Computed values

* Hg2Mg4STe5 (space group P3m1), at 1 GPa: PBEsol calculated band gap 0.00 eV
* C17H10FN3O2 (space group P-1): DD-r2SCANH calculated band gap 4.19 eV
* AlIn2PdRh2Zr3 (space group Amm2), +2% biaxial strain in the (001) plane, other dimensions held: HSE06 calculated band gap 0.00 eV
* AsIn3Sb2 (space group I4/mmm): MS-PBEl calculated band gap 0.00 eV
* Co6Sc4TaZr (space group I4/mmm): AM05 calculated band gap 0.00 eV
* Lu3Ru2Al (space group P4/mmm), -3.6% biaxial strain in the (001) plane, other dimensions held: mBEEF calculated band gap 0.00 eV
* CaAg2Ge2 (space group I4/mmm), +3% biaxial strain in the (001) plane: PBEsol calculated band gap 0.00 eV
* Ir5Pd2RhZr8 (space group Cm): HISS calculated band gap 0.00 eV
* Ag5Au2 (space group C2/m), -1% biaxial strain in the (100) plane: WC calculated band gap 0.00 eV
* TaMoN2 (space group Pmm2): HSE06 calculated band gap 0.00 eV
* Cd2Mg2S5Zn (space group Cm): WC calculated band gap 1.89 eV
* C4S6 (space group P2_1/c), at 6 GPa: HSE06+D3(BJ) calculated band gap 1.64 eV
* B3 MgSe, +2.25% shear strain between [001] and [110]: HISS+SOC calculated band gap 3.88 eV [observed: unstrained MgSe (zinc blende, F-43m): band gap = 4.05 eV (300 K)]
* CO2 (space group P42/mnm): r²SCAN calculated band gap 1.01 eV
* CdSnTe4Zn2 (space group I-4), -0.75% biaxial strain in the (001) plane: PBEsol calculated band gap 0.31 eV
* Ag12In3Ni (space group P4/mmm): LDA calculated band gap 0.00 eV
* NaLiSc2S4 (space group P3m1): MS2 calculated band gap 1.93 eV
* AlIn4P4Sb (space group R3m): r²SCAN calculated band gap 0.00 eV
* CClF3 (space group Cmc2_1), at 6 GPa: r2SCAN+D3(BJ) calculated band gap 7.22 eV
* C6H2Cl2O4 (space group P2_1/c): HSE06+D3 calculated band gap 2.05 eV
* Pb3SeTe2 (space group I4/mmm): HSE06 calculated band gap 0.74 eV
* OSr2Te (space group P4/nmm), at 2 GPa: GW (G₀W₀@PBEsol) calculated band gap 3.06 eV
* AlGa2N3 (space group P3m1): GW (G₀W₀@HSE06) calculated band gap 4.38 eV [observed: AlGa2N3 (alloy, P63mc): band gap = 4.09 eV (film, photoluminescence peak)]
* NaBaAgHfS4 (space group I-4): SCAN calculated band gap 2.31 eV
* Al3AsIn2Sb4 (space group Cm), on the lattice of Ga2Al3AsSb4: HSE06 calculated band gap 1.55 eV
* HgO (space group Pm-3m): HSE06 calculated band gap 0.00 eV [observed: HgO (Pnma): band gap = 2.2 eV]
* BiO6Pb2Sc (space group Fm-3m): HSEsol calculated band gap 3.57 eV
* AuNi3Sn3 (space group Cm): r²SCAN calculated band gap 0.00 eV
* PdCo2RhO6 (space group R3), R3 order with 25% unlike pairs: PBEsol calculated band gap 0.00 eV
* GaPt3Y4 (space group Pmm2), +2% biaxial strain in the (001) plane: MN15-L calculated band gap 0.00 eV
* Cl4GeMn (space group C2/m): r2SCAN-L calculated band gap 2.43 eV
* RbMg4As3 (space group P4/mmm): DD-RSH-CAM calculated band gap 1.92 eV